DFT results

PBEsol gives BaRuRhP2 in I-4m2 a density of states within about 0.2 eV of the Fermi level of 0.389 states/eV per atom, a shear modulus (Hill average) of 56.60 GPa, a Young's modulus (Hill average) of 143.1 GPa, an elastic constant C11 of 226.1 GPa, an elastic constant C12 of 91.04 GPa and an elastic constant C13 of 53.14 GPa.
As measured, Fe2P2O7 (P21/c) has a volume of 10.37 Å³/atom (296 K, diffraction). r²SCAN gives Fe2P2O7 in C2/m a volume of 11.0 Å³/atom.
SevenNet-0 (machine-learned potential) gives TiPtNiZn in I-4m2 (-2.25% [100] uniaxial strain) a lowest optical phonon at the zone centre (negative if imaginary) of 83.39 cm⁻¹.
r²SCAN predicts that TlGaF6 in R-3 has a volume of 13.3 Å³/atom.
MACE-MPA-0 (machine-learned potential) predicts that LuTiAl6 in P4/mmm (remark: without LO-TO splitting) has a highest zone-center phonon frequency of 306 cm-1.
PBEsol gives ZrAuMg4 in P6/mmm a calculated band gap of 0.00 eV.
r2SCAN+D3(BJ) gives TiPt3S3Se5 in Pm (fixed ZrPt3S3Se5 cell) a mean distance to the nearest neighbour of 2.438 Å and a mean distance from the Ti site to its 6 nearest neighbours of 2.536 Å.
r²SCAN predicts that TiSiC2 in P6_3mc (20 GPa) has a volume of 10.7 Å³/atom.